Calculated properties

r2SCAN predicts that an isolated sheet of InTe (on the lattice of InSe) has a calculated smallest direct gap of 1.951 eV. PBE predicts that Ti2PbSrO6 in P4/mmm, tetragonal (at 3 GPa) has a calculated smallest direct gap of 2.056 eV. PBE gives TaFeO4 in P2_1/c, monoclinic (-1.2% uniaxial strain along [100]) a calculated smallest direct gap of 0.616 eV. PBE gives α-quartz SiO2 (+2% biaxial strain in the (0001) plane) a calculated smallest direct gap of 5.881 eV. In experiments on unstrained SiO2 (P42/mnm), the optical gap is 8.75 eV (single crystal, 290 K, optical absorption threshold). PBEsol gives InGaAl2N4 in P3m1 (+2% biaxial strain in the (11-20) plane, other dimensions held) a calculated smallest direct gap of 0.726 eV. GW (G₀W₀@LDA) predicts that Al2ScN3 in P3m1, trigonal has a calculated smallest direct gap of 4.237 eV. HSE06 gives GeSc2Te4 in I-4m2, tetragonal a calculated smallest direct gap of 0.719 eV. mBJ predicts that GaB2N2P in Amm2, orthorhombic has a calculated smallest direct gap of 1.750 eV. PBE+D3(BJ) predicts that Sb2S3 in R-3m, rhombohedral (+0.75% biaxial strain in the (0001) plane) has a calculated smallest direct gap of 0.178 eV. In the lab, unstrained Sb2S3 (Pnma) shows a smallest direct gap of 1.72 eV (single crystal, direct, optical absorption). PBE0 gives TiSnBa2O6 in Fm-3m, cubic (+2% biaxial strain in the (001) plane, other dimensions held) a calculated smallest direct gap of 4.537 eV. r2SCAN predicts that BaLiAs in P-6m2, hexagonal (+2.4% biaxial strain in the (0001) plane, other dimensions held) has a calculated smallest direct gap of 0.936 eV. PBEsol predicts that In2Ga3YN6 in P3m1 (+0.75% biaxial strain in the (0001) plane) has a calculated smallest direct gap of 0.550 eV.